formula & symmetry & system & functional & remark & result & measured \\
\hline
Ge2NbF9 & P-3c1 & (01-12) slab & r²SCAN+rVV10 & - & surface energy σ 0.19 J m-2 & - \\
TiGeO4 & I-4m2 & - & r²SCAN+rVV10 & no self-trapped carrier was found & E_ST (electron) 0.00 eV & - \\
zinc-blende GaSb & F-43m & - & HSE06+D3 & - & heat of formation -0.19 eV atom⁻¹ & formation enthalpy -41.8 kJ/mol (298 K) \\
Ga4Ge9P10Te3 & Pm-3 & - & HSE06 hybrid DFT & - & calculated minimum direct band gap 0.55 eV & - \\
La4GeS3 & I4/mmm & - & r²SCAN+rVV10 & - & magnetic moment 0.00 μ_B/atom & - \\
Na3MnCr3S8 & R-3m & - & HSE06 hybrid DFT & - & calculated minimum direct band gap 1.40 eV & - \\
wolframite-type nickel molybdate & - & - & r²SCAN+rVV10 & - & heat of formation -1.88 eV atom⁻¹ & NiMoO4 (C2/m): formation enthalpy -251.3 kcal/mol, or -1.816 eV/atom (298 K) \\
beryllium polonide & P6_3mc & - & r2SCAN meta-GGA & - & atomic volume 25.3 A^3/atom & - \\
zinc iodate & Pa-3 & - & r2SCAN meta-GGA & - & bulk modulus B_0 40 GPa & Zn(IO3)2 (P21): bulk modulus 21.6 GPa (powder, high-pressure X-ray diffraction) \\
ZrSn2N4 & Imma & - & r²SCAN+rVV10 & - & bulk modulus B_0 196 GPa & - \\
TaGa3 & P6/mmm & - & r2SCAN meta-GGA & - & atomic volume 15.9 A^3/atom & TaGa3 (I4/mmm): volume 16.05 Å³/atom (diffraction) \\
RbNaHo2O4 & P-6m2 & - & DFT (PBEsol) & - & atomic volume 15.3 A^3/atom & - \\
titanium diantimonide & Pnnm & (011) slab & r²SCAN+rVV10 & - & surface energy σ 0.98 J m-2 & - \\
ZnTeO4 & P4/m & - & r2SCAN meta-GGA & - & heat of formation -1.18 eV atom⁻¹ & - \\
CaSO4 & Cmcm & - & HSE06 hybrid DFT & - & calculated minimum direct band gap 7.56 eV & - \\
Li4Lu5Zr10N20 & C2/m & (001) slab & DFT (PBEsol) & - & surface energy σ 0.55 J m-2 & - \\
SrTcO3 & Pnma & (121) surface & r2SCAN meta-GGA & - & surface energy σ 1.48 J m-2 & - \\
Fe8Pt & I4/mmm & - & r2SCAN meta-GGA & - & largest atomic magnetic moment 3.11 μB; magnetisation μ_0M 2.37 T; magnitude of the spin polarisation of the Fermi-level density of states 54 %; energy gain of the FM state over the most stable alternative spin configuration 11 meV per magnetic atom & - \\
Cu3ZnInSnO6 & P6_322 & - & HSE06 hybrid DFT & - & calculated minimum direct band gap 1.87 eV; calculated band gap with SOC 1.81 eV; D_calc 6.28 g/cc; energy relative to the most stable decomposition products 7 meV atom⁻¹ & - \\
CaLa2O2 & I4/mmm & - & r2SCAN meta-GGA & - & D_calc 3.82 g/cc; energy relative to the most stable decomposition products 87 meV atom⁻¹; atomisation energy per atom 5.55 eV atom⁻¹; total density of states (TDOS) at E_F 0.53 per eV per atom & - \\
tungsten telluride & R3m & - & r²SCAN+D4 & - & magnetic moment 0.00 μ_B/atom & - \\
PrVO3 & Pnma & - & r²SCAN+U & - & D_calc 6.61 g/cc; energy relative to the most stable decomposition products -116 meV atom⁻¹ & density 6.759 g/cm³ (perovskite, from unit-cell volume) \\
clinopyroxene calcium magnesium metasilicate & - & gap: HSE06, wavelength: 589, thickness: 500 & r²SCAN+rVV10 with independent particles and HSE06's gap, where absorption reaches 1 per μm & - & photon energy at α = 1 × 10⁴ cm⁻¹ 7.20 eV & - \\
CaBe2As2 & P-3m1 & - & r²SCAN+rVV10 & - & magnetic moment 0.00 μ_B/atom & - \\